Calculated properties

Crystal	Symmetry	Case	Method	Result	experiment
AlMn₂B₂ MAB phase	Cmmm, No. 65	[100] axis strained uniaxially by -1%	r2SCAN+rVV10	density of states within about 0.2 eV of the Fermi level 0.314 states/eV per atom; spin polarisation near the Fermi level 68.32 %; largest spin moment on one atom 0.535 μB; energy relative to the unstrained cell 1.074 meV/atom; uniaxial stress, positive in tension -3.892 GPa	unstrained AlMn2B2 (Cmmm): ordered moment 0.71 μB (for Mn, 1.6 K, neutron powder diffraction)
TiZrSr₂N₄	P4mm, No. 99	-	DFT (PBEsol)	volume 15 Å³/atom	-
Sc₃Ga₂N₅	R3m, No. 160	-	DFT (r2SCAN)	lattice constant a 3.340 Å; lattice constant c 41.08 Å; density 4.323 g/cm³; mean distance to the nearest neighbour 2.010 Å	-
B2Cl3I3	P-6	at 1.5 GPa	DFT (LDA)	volume 27 Å³/atom	-
HfGeSi₂O₈	Immm, No. 71	-	HSE06+BSE	refractive index at 589 nm with excitons 1.954	-
In₂MnS₂Se₂	P1, No. 1	-	DFT (PBEsol)	lowest optical phonon at the zone centre (negative if imaginary) 66.68 cm⁻¹	-
ferroelectric NbLiO₃	R3c, No. 161	-	MACE-MPA-0 (machine-learned potential)	volume 11 Å³/atom	volume 10.63 Å³/atom (293 K, diffraction)
Sn₄PbSe₅	R-3m, No. 166	-	DFT (LDA)	volume 26 Å³/atom	-
Zn₃Hg₄Se₂Te₅	R3m, No. 160	+2.4% (11-20) biaxial strain, out-of-plane dimension fixed	DFT (r2SCAN)	lowest optical phonon at the zone centre (negative if imaginary) 15.85 cm⁻¹	-
AgBiO2	C2/m	-	hybrid DFT (HSE06)	calculated band gap 2.7 eV	-
FePtNi2	F222	-	DFT (PBEsol)	density of states within about 0.4 eV of the Fermi level 1.061 states/eV per atom; spin polarisation near the Fermi level -34.65 %; largest spin moment on one atom 2.904 μB	-
NiNbHfSi₃	Amm2, No. 38	-	DFT (PBEsol)	bulk modulus 155 GPa	-
Sn₄Co	Ccce, No. 68	-	DFT (r2SCAN)	density of states within about 0.4 eV of the Fermi level 0.419 states/eV per atom	-
monoclinic Ga₂S₃	Cc, No. 9	-	r2SCAN+D3(BJ)-ATM	calculated band gap 2.4 eV	band gap 3.2 eV
rock-salt InTe	-	sheared by +4.5% between the [001] and [110] axes	SevenNet-l3i5 (machine-learned potential)	energy relative to the unstrained cell 2.411 meV/atom; shear stress 0.554 GPa	-
Zr₃Lu	P4/mmm, No. 123	-	DFT (PBEsol)	energy of formation 0.1 eV/atom	-